| crystal | symmetry | method | remark | formation energy per atom [eV per atom] | lab value |
|---|---|---|---|---|---|
| famatinite Cu<sub>3</sub>SbS<sub>4</sub> | - | PET-OMAD-S (machine-learned potential) | - | -0.3 | formation enthalpy = -248 kJ/mol (powder, 298 K, EMF) |
| InGaP2 | Cm | GGA-PBEsol | - | -0.3 | - |
| MgBi2O4 | C2/m | r²SCAN | - | -1.7 | - |
| Mg<sub>2</sub>SiO<sub>4</sub> | Cmc2<sub>1</sub> | SCAN+rVV10 | - | -3.0 | Mg2SiO4 (Pnma): formation enthalpy = -2174 kJ/mol (298 K) |
| In<sub>5</sub>B<sub>2</sub>AsSb<sub>6</sub> | R3m | GGA-PBEsol | - | 0.2 | - |
| VNIBr<sub>3</sub> | P-1 | LDA | - | -0.8 | - |
| V<sub>2</sub>Nb<sub>2</sub>CN | P3m1 | RPA@r²SCAN | - | -0.7 | - |
| BaCuIn<sub>3</sub> | I-4m2 | LDA | doubtful: it includes the strain energy of another functional's geometry | -0.3 | - |
| TiNb<sub>2</sub>Ru<sub>2</sub>N<sub>5</sub> | P3m1 | r²SCAN+SOC | - | -0.5 | - |
| MgZrGa<sub>2</sub> | P4/mmm | HSE | - | -0.5 | - |
| Ti<sub>4</sub>AlC<sub>2</sub>Se | P-6m2 | AM05 | - | -0.9 | - |
| MoNbAl6 | C2/m | LAK | doubtful: it includes the strain energy of another functional's geometry | -0.4 | - |
| Ca<sub>2</sub>ScNbO<sub>6</sub> | Fm-3m | GGA-PBEsol | - | -3.1 | - |
| Fe<sub>2</sub>Co<sub>3</sub>Mn | P4mm | GGA-PBEsol | doubtful | 0.0 | - |
| Ga<sub>3</sub>GeCN<sub>3</sub> | Pm | HSE | doubtful: it includes the strain energy of another functional's geometry | -0.3 | - |
| Nb2Ru3In | P4/mmm | LDA | doubtful: it includes the strain energy of another functional's geometry | -0.2 | - |
| AlTiSiN | P63mc | MACE-MPA-0 (machine-learned potential) | doubtful: it relaxed to a cell whose proportions differ from the given one's by over 8% | -0.5 | - |
| FePd<sub>3</sub> | I4/mmm | RPA@PBEsol | doubtful: it includes the strain energy of another functional's geometry | -0.2 | FePd3 (Pm-3m): formation enthalpy = -63.99 kJ/mol, or -0.1658 eV/atom (high-temperature direct synthesis calorimetry) |
| fluorite-type SrCl2 | Fm-3m | RPA@r²SCAN | - | -2.9 | formation enthalpy = -829 kJ/mol (298 K) |
| Sn<sub>4</sub>MgS<sub>5</sub> | R-3m | TPSS | doubtful: it includes the strain energy of another functional's geometry | -0.6 | - |
| V2CIn | P63/mmc | LAK | doubtful: it includes the strain energy of another functional's geometry | -0.4 | - |
| Zn<sub>3</sub>IrAu<sub>2</sub> | P4/mmm | MACE-MPA-0 (machine-learned potential) | - | -0.2 | - |
| VTaCB | P-6m2 | BLYP | - | -0.4 | - |
| Sc<sub>2</sub>SiSe | P4/mmm | RPA@r²SCAN | - | -1.2 | - |
| Pd2CuIn | P4/mmm | OFR2 | - | -0.4 | - |
| CdMn<sub>2</sub>ZrO<sub>6</sub> | R3 | GGA-PBEsol | - | -2.0 | - |
| Ca2P2O7 | C2/m | TPSS | doubtful: it includes the strain energy of another functional's geometry | -2.8 | Ca2P2O7 (phase not stated): formation enthalpy = -3336.7 kJ/mol (298 K) |
| Ba<sub>2</sub>SnSbO<sub>6</sub> | Fm-3m | OFR2 | - | -2.2 | - |
| GaAl<sub>3</sub>N<sub>3</sub>Sb | P3m1 | rVV10 | - | -1.0 | - |
| ordered Mg<sub>0.5</sub>Zn<sub>0.5</sub>NaF<sub>3</sub> | Fm-3m | vdW-DF3-opt1 | - | -2.9 | - |
| In3GaSb2As2 | P3m1 | GGA-PBEsol | - | -0.1 | - |
| ordered HfIn<sub>0.5</sub>Al<sub>0.5</sub> | I-4m2 | rev-vdW-DF2 | - | -0.2 | - |